Simulation summary

| compound | symmetry | case | method | remark | result | measured |
|---|---|---|---|---|---|---|
| monoclinic BaP2 | P21/c | - | r2SCAN | - | ionisation energy of a hydrogen-like donor 27.6 meV; effective Bohr radius of a hydrogenic donor 14.0 Å; effective static dielectric constant seen by a point charge 18.8 | - |
| michenerite (PdBiTe) | - | neutral Bi vacancy defect | r2SCAN | - | total magnetic moment difference (cell with one vacancy minus perfect cell) 0.00 μ_B | - |
| trigonal Au2BaKSb2 | P-3m1 | - | r2SCAN | - | compression modulus 38 GPa | - |
| tetragonal Ru5TaHf2B2 | P4/mbm | - | r2SCAN | - | compression modulus 272 GPa | - |
| orthorhombic BeZn2O3 | Cmc21 | - | G0W0@r2SCAN | - | theoretical fundamental band gap from G₀W₀ 4.67 eV | - |
| Ag16Hg7TiSn8Se8S24 | Cm | - | r2SCAN+rVV10 | - | V/N 25.0 Å³ per atom | - |
| Y2RhGa8 | P4/mmm | - | r2SCAN | - | magnetic moment 0.00 μ_B/atom | - |
| tetragonal Al2GeSe | I-42d | - | r2SCAN | - | magnetic moment 0.00 μ_B/atom | - |
| lakargiite (calcium zirconate) | - | (010) surface | r2SCAN+U | - | surface energy σ 1.38 J/m² | - |
| tetragonal Sn4RhLi | I4/mcm | - | r2SCAN | - | compression modulus 72 GPa | - |
| rhombohedral magnesium nitride chloride (Mg2NCl) | R-3m | (0001) surface | DD-RSH-CAM, as a correction to r2SCAN | - | electron affinity χ calculated with DD-RSH-CAM 2.48 eV; ionisation potential of the most stable crystal face calculated with DD-RSH-CAM 7.03 eV | - |
| cubic Fe13Si3 | Pm-3m | - | r2SCAN | - | V/N 11.3 Å³ per atom | - |
| trigonal MgBaO2 | P3121 | - | an optimally tuned hybrid (PBE-based) | - | short-range HFX fraction αSR (tuned) 27.9 %; spread of the Wannier function used for tuning 1.56 Å² | - |
| orthorhombic RuSi2 | Cmce | - | r2SCAN | - | magnetic moment 0.00 μ_B/atom | - |
| orthorhombic V3TiC | Pnma | (102) surface | r2SCAN | - | work function 4.04 eV | - |
| monoclinic Mn8La18SiSb36 | C2 | - | r2SCAN | - | E_f -0.91 eV atom⁻¹ | - |
| stannite copper magnesium tin selenide | - | elements: metals | r2SCAN+rVV10 | - | lowest energy change on exchanging the positions of two dissimilar atoms 0.17 eV | - |
| tetragonal Be2TeSe | I-42d | - | HSE06 | - | theoretical bandgap 2.93 eV | - |
| hexagonal manganese arsenide | - | - | r2SCAN | - | max. atomic moment 3.72 μ_B; Js 1.23 T; spin polarization ratio at the Fermi energy (absolute value) 7 %; magnetic energy difference ΔE = E_other − EFM (lowest-energy other order) 71 meV per magnetic atom | ordered moment = 3.4 μB (NiAs type, for Mn), saturation magnetisation = 1.09 T (0 K) |
| LiMgPd2 | Fm-3m | neutral Pd vacancy | r2SCAN with the RPA's correction | - | RPA-corrected E_f(V_Pd) 1.55 eV | - |
| zincblende aluminum nitride | - | - | r2SCAN | - | compression modulus 210 GPa | AlN (wurtzite, P63mc): bulk modulus = 207.9 GPa |
| hexagonal IrB3 | P63/mmc | (10-10) surface | r2SCAN | - | surface energy σ 1.62 J/m² | - |
| LiBiGe3Te5 | R3m | (0001) surface | r2SCAN+rVV10 | may be polar | surface energy σ 0.56 J/m² | - |
| CdIn2GeN4 | Pmn21 | - | the study of doping limits (r2SCAN, against HSE06's band edges) | - | Fermi-level limit for hole doping, measured upward from the top of the valence band 2.20 eV; n-type pinning energy below the CBM -1.68 eV; doping limit (lesser of n-type and p-type) -1.68 eV | - |